DFT results

Calculations on Li replacing Cd (site 1 of 2) in ordered Mg₀.₂₅Cd₀.₅Zn₀.₂₅O [P3m1] (1 in 8) with HSE yield a calculated widest gap near the Fermi level of 1.644 eV and a calculated gap between filled and empty levels of 0.000 eV.
Calculations on a (0001)-oriented alpha-quartz SiO₂ surface (9.1 Å film) with DFT-LDA yield an electron affinity of 4.97 eV. Experimentally, SiO2 (amorphous) has an electron affinity of 0.9 eV (300 K, approximate).
With RPBE, we obtain for Si₃C [R3m] (remark: doubtful: it includes the strain energy of another functional's geometry) a formation energy of 0.30 eV per atom.
With r²SCAN, we obtain for zinc-blende InSb [F-43m] a calculated gap between filled and empty levels of 0.019 eV.
Calculations on LiSrSb [Pnma] with r²SCAN yield a lattice constant a of 8.071 Å, a lattice constant b of 4.830 Å and a lattice constant c of 8.499 Å. As measured, it has a = 8.044, b = 4.816, c = 8.455 Å (diffraction, on the paper's own axes).
Calculations on ordered Zn₀.₅Hg₀.₅B₂CSi [Pm] with SCAN (remark: doubtful: it includes the strain energy of another functional's geometry) yield an energy of mixing from HgB2CSi and ZnB2CSi in the Pmn21 structure of -0.438 meV/atom.
Calculations on a neutral Hf vacancy in HfTi2N3 [I4/mmm] (30-atom cell) with GGA-PBE yield a mean outward shift of the defect site's first shell of neighbours of 0.085 Å and a largest shift of a host atom of 0.136 Å.
Calculations on 1T-PtSe₂ with r2SCAN+SOC yield a density of states within about 0.4 eV of the Fermi level of 0.210 states/eV per atom.